DFT results

Th2NBiO in P3m1 by DFT (LDA) → volume 21 Å³/atom
Mn4S3Te in Cm by vdW-DF-cx (remark: not the ground state) → volume 24 Å³/atom
CaCuAl in P4/nmm by r2SCAN+SOC → volume 21 Å³/atom
HfTaTi2N4 in Pmm2 by r2SCAN+D3(BJ)+SOC → volume 10 Å³/atom
Ga3B4P7 in I-4m2 by DFT (r2SCAN) → volume 15 Å³/atom
Ta4CoSi in I422 by DFT (PBEsol) → volume 15 Å³/atom
MgPb2S3 in Immm by PET-OMAD-S (machine-learned potential) → volume 23 Å³/atom
Cs2Cd2SSe2 in C2/m by mBEEF → volume 35 Å³/atom
D022 NbPd3 in I4/mmm, -1% biaxial strain in the (110) plane by r2SCAN-L → volume 15 Å³/atom; vs measured: unstrained NbPd3 (I4/mmm): volume = 14.90 Å³/atom (diffraction)
Al3BN2P2 in P-4m2, (001) biaxial strain, ε = +2.4% by DFT (PBEsol) → volume 13 Å³/atom
Zr2CoAl8 in P4/mmm by DFT (r2SCAN) → volume 16 Å³/atom
ordered Cs0.5Na0.5LiSe in P4mm by DFT (r2SCAN) → volume 27 Å³/atom
BaSrCaFeO5 in Imm2 by DFT (PBEsol) → volume 14 Å³/atom
B4 MgSe, (10-10) biaxial strain, ε = +2.4% by DFT (r2SCAN) → volume 27 Å³/atom
Ti2Sn3S7Se3 in P3m1 by rVV10 → volume 23 Å³/atom
Pb4S3Te in Amm2 by OFR2 → volume 28 Å³/atom
Sc2SSe2 in Immm, at a pressure of 2 GPa by MACE-MPA-0 (machine-learned potential) → volume 22 Å³/atom
K2HfF4Cl2 in C2/m by DFT (r2SCAN) → volume 20 Å³/atom
Ti3ZnC in Pm-3m by SG4 → volume 14 Å³/atom
BaCoRhGe2 in I-4m2 by TPSS → volume 20 Å³/atom
ordered AgIn0.5Ga0.5Se0.5Te1.5 in P1, at a pressure of 6 GPa by DFT (LDA) (remark: doubtful: this method may have relaxed the cell to another structure than the given one) → volume 25 Å³/atom
ordered Hf0.5Zr0.5Ag5 in I4/mmm by DFT (LDA) → volume 17 Å³/atom
LiAg5In2Al4Se12 in I-4 by r2SCAN+D3(BJ) → volume 25 Å³/atom
antiperovskite Sc3BIn by DFT (LDA) → volume 19 Å³/atom; vs measured: volume = 18.96 Å³/atom (diffraction)
Lu2Zr2S7 in Fd-3m by DFT (LDA) → volume 22 Å³/atom
ordered AgGaS1.5Se0.5 in C2 by HISS → volume 22 Å³/atom
ordered SrS0.5Te0.5 in P4/mmm by vdW-DF-C09 → volume 32 Å³/atom
YSeO3F in P21/m, +1.5% axial strain in the [100] direction by DFT (PBEsol) → volume 17 Å³/atom
C49 ZrSi2 by DFT (PBEsol) → volume 16 Å³/atom; vs measured: volume = 16.79 Å³/atom (diffraction)
VPtGa in P-62m by BEEF-vdW (remark: doubtful) → volume 15 Å³/atom
SrCuAg in P-6m2 by PET-OMat-S (machine-learned potential) → volume 25 Å³/atom
ZrVI6 in P-31m, at 2 GPa by DFT (LDA) (remark: not the ground state) → volume 31 Å³/atom